At the DFT (r2SCAN) level, famatinite-type Cu3AsSe4 (+1.8% shear strain between [100] and [001]) shows a DOS within ~0.2 eV of E_F of 0.258 states/eV per atom, a strain energy per atom of 0.767 meV per atom and a shear stress of 0.637 GPa.
At the WC level, PdPt2NiGe2 (P3m1) (at 4.5 GPa) shows a DOS within ~0.2 eV of E_F of 0.381 states/eV per atom.
At the AM05 level, Ba4RhP (C2/m) (+1.6% biaxial strain in the (001) plane) shows a DOS within ~0.2 eV of E_F of 0.694 states/eV per atom.
At the DFT (PBEsol) level, Ti2Pt6B (Fm-3m) shows a DOS within ~0.2 eV of E_F of 1.526 states/eV per atom, a spin polarization ratio near the Fermi energy of 11.70 % and a highest spin moment of any atom of 0.197 Bohr magnetons.
At the OFR2 level, Nb2GeSe2 (R-3m) (-2.4% uniaxial strain along [1-100]) (remark: doubtful: the average over energy may be far from the value at the Fermi level itself, and can even change the other way) shows a DOS within ~0.2 eV of E_F of 0.533 states/eV per atom.
At the DFT (r2SCAN) level, PbZn2SnSe4 (Pmmm) (on the lattice of PbZn2SnS4) shows a DOS within ~0.2 eV of E_F of 0.183 states/eV per atom.
According to PBEsol+SOC, MgCo2Si (Fm-3m) has a DOS within ~0.2 eV of E_F of 0.536 states/eV per atom.
At the DFT (r2SCAN) level, IrCo3Ag (R3m) shows a DOS within ~0.2 eV of E_F of 0.821 states/eV per atom, a spin polarization ratio near the Fermi energy of -65.55 % and a highest spin moment of any atom of 2.062 Bohr magnetons.
Experiment gives CoPt (P4/mmm) an ordered moment of 1.7 μB (for Co, on a powder). According to hybrid DFT (HSE06), fct CoPt (+1% uniaxial strain along [001], other dimensions held) has a DOS within ~0.2 eV of E_F of 0.425 states/eV per atom, a spin polarization ratio near the Fermi energy of -45.79 % and a highest spin moment of any atom of 2.362 Bohr magnetons.
According to DFT (PBEsol), Cr2Pt3 (I4/mmm) has a DOS within ~0.2 eV of E_F of 1.041 states/eV per atom and a spin polarization ratio near the Fermi energy of 9.00 %.
At the DFT (r2SCAN) level, Zr4C2PO (R-3m) shows a DOS within ~0.2 eV of E_F of 0.318 states/eV per atom.
According to optB86b-vdW, NiAgPd2In2 (P3m1) (+1% biaxial strain in the (11-20) plane) has a DOS within ~0.2 eV of E_F of 0.451 states/eV per atom.
At the MS1 level, TaMnNi5Rh (Pmmm) (+1.6% uniaxial strain along [010]) shows a DOS within ~0.2 eV of E_F of 0.589 states/eV per atom, a spin polarization ratio near the Fermi energy of -36.52 %, a highest spin moment of any atom of 3.825 Bohr magnetons, a strain energy per atom of 2.438 meV per atom and a uniaxial stress (tension positive) of 3.693 GPa.
According to DFT (r2SCAN), La4Au3Zn (Pmm2) has a DOS within ~0.2 eV of E_F of 0.780 states/eV per atom, a G_VRH of 14.52 GPa, a modulus of elasticity (Hill average) of 40.42 GPa, a ν_VRH of 0.392, a v_L (polycrystal) of 3.003 km s⁻¹ and an isotropic aggregate V_S of 1.265 km s⁻¹.
According to rMS-RPBEl, Nb2MoRu4Ag (P4/mmm) (-3% biaxial strain in the (001) plane) has a DOS within ~0.2 eV of E_F of 0.806 states/eV per atom and a mean in-plane stress σ_∥ (positive = tensile) of -2.646 GPa.
At the DFT-LDA level, 1T-PdSe2 (P-3m1) (+2.4% uniaxial strain along [0001]) shows a DOS within ~0.2 eV of E_F of 0.407 states/eV per atom, a mean carrier speed at the Fermi energy of 5.776 10⁵ m/s, a strain energy per atom of 2.082 meV per atom and a uniaxial stress (tension positive) of 1.481 GPa.